Computed values

| Formula | Space group | System | Method | Average volume per atom [Å³ per atom] | experiment |
|---|---|---|---|---|---|
| half-Heusler SnNiTi | - | - | SevenNet-0+D3(BJ) (machine-learned potential) | 17 | volume = 17.47 Å³/atom (diffraction) |
| double perovskite Ba$_2$MgTeO$_6$ | - | - | r2SCAN meta-GGA | 13 | - |
| trigonal PbSiCSn | P3m1, trigonal | - | DFT (PBE) | 21 | - |
| tetragonal CuBrI | P-4m2, tetragonal | - | PBE+D3(BJ) | 28 | - |
| orthorhombic NiS | Cmc2$_1$, orthorhombic | - | DFT-LDA | 15 | NiS (R3m): volume = 14.02 Å³/atom (diffraction) |
| HfTiO4 | Pmn21 | at 2 GPa | PET-MAD-S 1.6 (machine-learned potential) | 11 | - |
| Hf2ZrSSe5 | P3m1 | +0.8% biaxial strain in the (0001) plane | DFT-LDA | 23 | - |
| trigonal Pb$_3$S$_2$Se | P-3m1, trigonal | uniaxial strain ∥ [0001]: +0.75% | DFT (PBE) | 28 | - |